First-principles data

Within PW91, BaCd$_2$P$_2$ (P-3m1) (-2.4% biaxial strain in the (0001) plane) is found to have a computed direct gap E$_g$,dir of 0.694 eV. In experiments on unstrained BaCd2P2 (P-3m1), the band gap is 1.46 eV (powder, photoluminescence). ordered Sr$_{0.5}$Ca$_{0.5}$RuO$_3$ (P4/mmm) (at 12 GPa) was studied in DFT (PBEsol), where its a-axis length equals 3.819 Å, its length of lattice vector c equals 7.633 Å, its volumetric mass density equals 6.351 g/cm³, its nearest-neighbor distance averaged over all atoms equals 2.061 Å, its shortest O–X distance (X in the first shell) equals 1.895 Å and its longest O–neighbour distance in the first coordination sphere equals 1.921 Å. ordered Na$_{0.5}$Li$_{0.5}$VO$_2$ (P-3m1) (on the lattice of NaLiNb2O4) was studied in DFT (PBE), where its computed bandgap energy equals 0.25 eV. Within r2SCAN+rVV10, ordered PbGeSe$_{1.5}$Te$_{1.5}$ (Cm) (on the lattice of Pb2Si2Se3Te3) is found to have an electronic DOS in a window of about ±0.2 eV centered on the Fermi energy of 0.449 states/eV per atom.